Simulation summary

ordered Ga0.5Al0.5 (No. 8), strained +6.75% in shear between [001] and [010] / r2SCAN / theoretical band gap: 0.00 eV
MnFe2Ni (P4mm) / PBE / formation energy: 0.06 eV/atom
RuFe (Pm-3m) / SCAN / net magnetic moment: 1.84 μB/atom
tetragonal BaTiO3 (No. 99) / PBE+U / volume: 13.4 Å³/atom; vs experimental value: volume 12.86 Å³/atom (diffraction)
HfRhGe (No. 189), biaxially strained by +2.25% in the (0001) plane / r2SCAN / lattice constant a: 6.719 Å / lattice constant c: 3.803 Å / density: 11.86 g/cm³ / mean distance to the nearest neighbour: 2.621 Å / shortest distance from Ge to its first shell of neighbours: 2.540 Å / longest distance from Ge to its first shell of neighbours: 2.829 Å; vs experimental value: unstrained HfRhGe (P-62m): a = 6.591, c = 3.882 Å (X-ray powder diffraction)
Fe6GaAs (P-6m2), spins ferromagnetic / LDA / net magnetic moment: 1.54 μB/atom
MgGePb2N4 (I-4) / PET-MAD-S 1.6 (machine-learned potential) / lowest optical phonon at the zone centre (negative if imaginary): 91.35 cm⁻¹
Ba2BiNbO6 (No. 25) / PBEsol (remark: doubtful) / mean electron effective mass: 1.55 m_e
1T-HfSe2 (P-3m1), +0.5% biaxial strain in the (0001) plane / r²SCAN+rVV10 (remark: without LO-TO splitting) / highest zone-center phonon frequency: 219 cm-1
LaAu2 (No. 191) / r2SCAN / formation energy: -0.90 eV/atom
rutile-type RuO2, +1% [001] uniaxial strain, lateral dimensions fixed / GFN1-xTB (tight binding) / energy relative to the unstrained cell: 1.017 meV/atom / uniaxial stress, positive in tension: 3.192 GPa
BN (No. 216), under uniaxial strain of -3% in the [111] direction / GW (G0W0@LDA) / theoretical band gap: 6.22 eV; vs experimental value: unstrained BN (zincblende, F-43m): band gap 6.4 eV (300 K)
ordered W0.75Mo0.25Se2 (No. 187) / rVV10 / elastic constant C33: 55.71 GPa / elastic constant C44: 14.29 GPa
AuIn (No. 225) / PBEsol (remark: doubtful: it includes the strain energy of another functional's geometry) / energy relative to the P4/mmm structure: -44.89 meV/atom
ordered Hf0.5Zr0.5WMo (No. 44), P = 9 GPa / PBEsol / density of states within about 0.2 eV of the Fermi level: 0.468 states/eV per atom
ordered CdIn0.5Ga1.5O4 (No. 166), +2.4% equibiaxial strain in (0001), other strain components zero / MACE-MPA-0 (machine-learned potential) / energy relative to the unstrained cell: 13.20 meV/atom / mean in-plane stress, positive in tension: 6.717 GPa
anatase TiO2, optimized from the anatase prototype / GFN1-xTB (tight binding) / volume: 10.2 Å³/atom; vs experimental value: volume 11.36 Å³/atom (diffraction)
TiCoPtAl (No. 99) / PBEsol / density: 10.07 g/cm³ / mean distance to the nearest neighbour: 2.571 Å / lattice constant a: 3.098 Å / lattice constant c: 5.647 Å / mean distance from the Co site to its 14 nearest neighbours: 2.753 Å
CdSr3F8 (C2/m) / PBEsol / volume: 15.2 Å³/atom
ZrNbSi2O8 (No. 1) / PBE / volume: 23.2 Å³/atom
Hg3STe2 (No. 156) / PBEsol (remark: doubtful) / elastic constant C44: 11.73 GPa / Poisson's ratio (Hill average): 0.374 / longitudinal speed of sound in a polycrystal: 2.783 km/s / transverse speed of sound in a polycrystal: 1.249 km/s / elastic Debye temperature: 132.8 K
LuH2 (No. 225), same cell size and shape as LaH2 / PET-OMat-S (machine-learned potential) / bulk modulus: 19 GPa
cubic Li3Bi / MACE-MPA-0 (machine-learned potential) / volume: 19.0 Å³/atom
SiO2 (P6222), +1% uniaxial strain along [0001], other dimensions held / r2SCAN / mean distance to the nearest neighbour: 1.613 Å / shortest distance from O to its first shell of neighbours: 1.613 Å / longest distance from O to its first shell of neighbours: 1.613 Å